{"formula": "Li2Mo6P3Cl3", "sg": "Pm", "case": "2D sheet, 2-layer stack", "xc": "PBE+D3(BJ)", "remark": "doubtful", "work function [eV]": 4.30}
{"formula": "LaCuSbO", "sg": "P4/nmm", "case": "(100)-oriented surface, 8.2-Å-thick slab", "xc": "r2SCAN meta-GGA", "work function [eV]": 2.90}
{"formula": "MoReS2Te2", "sg": "Imm2", "case": "(110)-oriented surface, 5.0-Å-thick slab", "xc": "RPBE", "work function [eV]": 4.44}
{"formula": "fluorite-type cobalt disilicide", "case": "(311)-oriented surface, 8.0-Å-thick slab", "xc": "GGA-PBEsol", "work function [eV]": 4.99, "experiment": "CoSi2 (Fm-3m): work function = 4.4 eV"}
{"formula": "WMo6", "sg": "C2/m", "case": "(110) surface, 13.0 Å film", "xc": "GGA-PBE", "work function [eV]": 4.30}
{"formula": "barium monosilicide (BaSi)", "sg": "Cmcm", "case": "(001)-oriented surface, 10.2-Å-thick slab", "xc": "GGA-PBE", "work function [eV]": 2.50}
{"formula": "HfTiSi4", "sg": "F222", "case": "(110) surface, 8.5 Å film", "xc": "GGA-PBE", "work function [eV]": 3.79}
{"formula": "AgCuIn4", "sg": "Cmme", "case": "(110)-oriented surface, 7.0-Å-thick slab", "xc": "GGA-PBEsol", "work function [eV]": 4.19}
{"formula": "LiAg3", "sg": "P6_3/mmc", "case": "(10-11)-oriented surface, 10.1-Å-thick slab", "xc": "GGA-PBEsol", "work function [eV]": 3.59}
{"formula": "Al2Ti", "sg": "Fm-3m", "case": "(111) surface, 7.1 Å film", "xc": "GGA-PBE", "remark": "doubtful: the cells may differ in a second way, such as a distortion that only some of them made, so their differences needn't come from the stated change", "work function [eV]": 3.40}
{"formula": "SrCuZnGe2", "sg": "I-4m2", "case": "(100) surface, 8.5 Å film", "xc": "GGA-PBEsol", "work function [eV]": 3.79}
{"formula": "ZrTiSe2Te2", "case": "2D sheet", "xc": "rSCAN", "remark": "doubtful", "work function [eV]": 5.16}
{"formula": "hcp titanium", "case": "(0001)-oriented surface, 6.8-Å-thick slab", "xc": "optB88-vdW", "work function [eV]": 4.76, "experiment": "work function = 4.45 eV (hcp, (0001) face)"}
{"formula": "Sn4As3", "sg": "R-3m", "case": "(10-11) surface, 10.6 Å film", "xc": "GGA-PBE", "work function [eV]": 4.44}
{"formula": "HfZrSi2", "sg": "Pmn2_1", "case": "(100)-oriented surface, 5.6-Å-thick slab", "xc": "GGA-PBEsol", "work function [eV]": 3.84}
{"formula": "HfWN2", "sg": "P-6m2", "case": "(11-20) surface, 8.9 Å film", "xc": "GGA-PBE", "work function [eV]": 4.02}
{"formula": "fcc Ca", "sg": "Fm-3m", "case": "(110) surface, 5.9 Å film", "xc": "GGA-PBEsol", "work function [eV]": 2.46, "experiment": "Ca (Fm-3m): work function = 2.87 eV"}
{"formula": "WMoN2", "sg": "Imm2", "case": "(100) surface, 5.7 Å film", "xc": "GGA-PBEsol", "work function [eV]": 4.48}
{"formula": "Th3Ge2", "sg": "P4/mbm", "case": "(101)-oriented surface, 7.3-Å-thick slab", "xc": "r2SCAN meta-GGA", "work function [eV]": 3.23}
{"formula": "PtNiSi2", "sg": "P4mm", "case": "(110)-oriented surface, 6.9-Å-thick slab", "xc": "GGA-PBE", "work function [eV]": 5.01}
{"formula": "AuGa", "case": "(001)-oriented slab, ~9 Å thick, outermost Ga replaced by Zn", "xc": "r2SCAN meta-GGA", "work function [eV]": 4.19}
{"formula": "AgNiCuAl", "sg": "P4mm", "case": "(110)-oriented surface, 4.1-Å-thick slab", "xc": "r2SCAN meta-GGA", "work function [eV]": 4.40}
{"formula": "hexagonal sodium antimonide", "sg": "P6_3/mmc", "case": "(10-10)-oriented surface, 9.3-Å-thick slab", "xc": "DFT-LDA", "work function [eV]": 3.34}
{"formula": "Al2Cu", "sg": "C2/m", "case": "(100)-oriented surface, 6.7-Å-thick slab", "xc": "DFT-LDA", "work function [eV]": 4.37}
{"formula": "L10 FeNi", "sg": "P4/mmm", "case": "(110) surface, 7.0 Å film", "xc": "GGA-PBEsol", "work function [eV]": 4.76}
{"formula": "silver (Ag)", "case": "(111)-oriented surface, 12.0-Å-thick slab", "xc": "GGA-PBE", "work function [eV]": 4.48, "experiment": "work function = 4.5 eV (single crystal, (111) face, 298 K, UPS secondary electron cutoff)"}
{"formula": "MnP", "sg": "Pnma", "case": "(100) surface, 10.3 Å film", "xc": "GGA-PBEsol", "work function [eV]": 4.91}
{"formula": "Nb3V", "sg": "Pmma", "case": "(100)-oriented surface, 6.4-Å-thick slab", "xc": "r2SCAN meta-GGA", "work function [eV]": 3.74}
{"formula": "AuScSSe", "sg": "P3m1", "case": "sheet, 2 layers", "xc": "vdW-DF-cx", "remark": "doubtful", "work function [eV]": 5.14}
{"formula": "Au3CuIn2", "case": "(110)-oriented slab, ~8 Å thick, outermost In replaced by Al", "xc": "GGA-PBEsol", "remark": "doubtful", "work function [eV]": 4.82}
{"formula": "PtNiGeSi", "sg": "Pmn21", "case": "(100) surface, 3.5 Å film", "xc": "GGA-PBE", "work function [eV]": 4.79}
{"formula": "CoPt2Ni2", "sg": "Imm2", "case": "(010)-oriented surface, 7.2-Å-thick slab", "xc": "r2SCAN meta-GGA", "work function [eV]": 5.08}